First-principles data

## Hg2GeTe4 (I-42m)
r2SCAN+rVV10 results
density ρ: 7.10 g/cm3
signed distance to the hull of all other phases (positive above): 90 meV atom⁻¹
cohesion energy: 2.26 eV per atom

## Sn5S2I6 (C2/m, No. 12)
r2SCAN, on the structure from HSEsol results
electronic contribution to the dielectric constant (r2SCAN): 8.33

## hollandite-type manganese dioxide, element: Li
r2SCAN+U results
mean binding energy of lithium in the interstices: 3.12 eV per atom
V_avg for Li intercalation: 3.12 V
relative volume change on filling with lithium: 7.8 %
number of Li atoms inserted per formula unit: 0.5
ΔE vs. competing phases (Li-filled host): 58 meV atom⁻¹

## NaV2F6 (P4/n)
PBE+U results
volume: 14 A^3/atom

## 1T-lithium vanadium disulfide
r2SCAN+rVV10 results
volume: 16 A^3/atom
observed: volume = 15.19 Å³/atom (diffraction)

## Co2MnCrO6(OH)2 (P1, No. 1)
r²SCAN results
modulus of rigidity: 145 GPa
Young's modulus E: 358 GPa

## TlHgF3 (Cmcm)
HSE results
volume: 19 A^3/atom

## BaNiP (P63/mmc)
r²SCAN results
volume: 22 A^3/atom

## WNBr3 (P-1, No. 2)
r2SCAN+rVV10 results
magnetization M: 0.0 μB per atom

## Li3AgB2 (P3m1)
r²SCAN results
bulk modulus B_0: 44 GPa

## Hf6Pt16Si7 (Fm-3m)
r²SCAN results
magnetization M: 0.0 μB per atom

## LiAlTe2 (Cc)
an optimally tuned hybrid (PBE-based) results
optimally tuned α_SR: 41.9 %
WF spread Ω for the orbital used to tune the hybrid: 2.72 Å²

## YMgPt2 (Fm-3m)
r²SCAN results
heat of formation: -1.1 eV per atom

## KPd2H2 (P-3m1)
r²SCAN results
heat of formation: -0.1 eV per atom

## double perovskite Sr2LuBiO6
r²SCAN results
density ρ: 7.50 g/cm3
signed distance to the hull of all other phases (positive above): -70 meV atom⁻¹
cohesion energy: 5.40 eV per atom

## uranium monosilicide (Cmcm, No. 63), treated as non-magnetic
r²SCAN results
volume: 19 A^3/atom